Computed values

We ran mTASK on Ba$_{3}$InS$_{4}$Cl (space group I4/mcm, #140) (using the r2SCAN-rVV10 relaxed structure) and found that its computed min. direct gap is 4.66 eV.
When rock-salt lithium chloride (space group Fm-3m, #225) is calculated with vdW-DF2, the elastic stiffness constant C$_{33}$ is 49.9 GPa, the elastic stiffness constant C$_{44}$ is 25.9 GPa and the elastic stiffness constant C$_{66}$ is 25.9 GPa. In the lab, LiCl (Fm-3m) shows a C44 of 24.9 GPa (300 K).
When monazite-type strontium selenate is calculated with B3LYP, the volume per atom is 15.2 Å³/atom. As measured, SrSeO4 (P21/c) has a volume of 14.52 Å³/atom (diffraction).
When TbVO4 (space group I41/amd) is calculated with revTPSS, the lattice parameter a is 7.186 Å and the unit cell dimension c is 6.294 Å. As measured, it has a = 7.166, c = 6.317 Å (zircon, powder x-ray diffraction).
When rock-salt baria (space group Fm-3m, #225) is calculated with r²SCANh, the computed min. direct gap is 3.11 eV. In the lab, it shows a smallest direct gap of 3.98 eV (NaCl type, single crystal, 2 K, direct gap at X point).
When MnGeP2 (space group I-42d) is calculated with r²SCAN, the lattice parameter a is 5.582 Å and the unit cell dimension c is 10.603 Å.
We ran PBE0 on protonated trititanate (Ti$_{3}$O$_{5}$(OH)$_{2}$) (space group C2/m, #12) (using the r2SCAN-rVV10 relaxed structure) and found that its computed min. direct gap is 5.60 eV. Experiment gives Ti3O5(OH)2 (layered trititanate, C2/m) a band gap of 3.65 eV (nanostructure, UV-vis diffuse reflectance).
When kyawthuite (bismuth antimonate) is calculated with r²SCAN+D3, the volume per atom is 12.9 Å³/atom. Experimentally, it has a volume of 12.86 Å³/atom (293 K, diffraction).
When cubic barium metastannate is calculated with r²SCAN+rVV10, the elastic stiffness constant C$_{33}$ is 304 GPa, the elastic stiffness constant C$_{44}$ is 106 GPa and the elastic stiffness constant C$_{66}$ is 106 GPa.
When chromium tetraphosphide (CrP$_{4}$) (space group C2/c, #15) is calculated with HSE, the lattice parameter a is 5.175 Å, the b lattice parameter is 10.887 Å, the unit cell dimension c is 5.992 Å and the ∠(a, c) is 111.70 deg. As measured, it has a = 5.192, b = 10.761, c = 5.77 Å (powder X-ray diffraction, on the paper's own axes).
We ran vdW-DF3-opt2 on Li$_{2}$In$_{2}$SiSe$_{6}$ (space group Cc, #9) and found that its lattice parameter a is 12.686 Å, its b lattice parameter is 7.337 Å, its unit cell dimension c is 12.643 Å and its ∠(a, c) is 110.15 deg. In experiments on it, a = 12.621, b = 7.379, c = 12.58 Å (single crystal, 296 K, single-crystal diffraction, on the paper's own axes).
We ran B3LYP on Rb$_{4}$Ge(P$_{2}$Se$_{6}$)$_{2}$ (space group Pca2$_{1}$, #29) (remark: it relaxed far from the starting structure) and found that its computed energy gap is 2.75 eV. In the lab, Rb4Ge(P2Se6)2 (orthorhombic) shows a band gap of 2.0 eV.
We ran PBE0 on zinc-blende boron monoarsenide and found that its lattice parameter a is 4.771 Å. As measured, BAs (F-43m) has a = 4.777 Å (cubic, 298 K).
We ran r²SCAN+rVV10 with independent particles and HSE06's gap, where absorption reaches 1 per μm on Cs2PdSe8 (space group I41/acd) (on the r2SCAN+rVV10 structure) and found that its computed optical band gap is 2.35 eV.
When CsHoZnTe$_{3}$ (space group Cmcm, #63) is calculated with r²SCAN+D4 (remark: 4f levels left out), the computed energy gap is 1.75 eV. As measured, it has a band gap of 2.12 eV (orthorhombic, approximate).
We ran LDA on Cr2GaC (space group P63/mmc) and found that its volume per atom is 10.5 Å³/atom.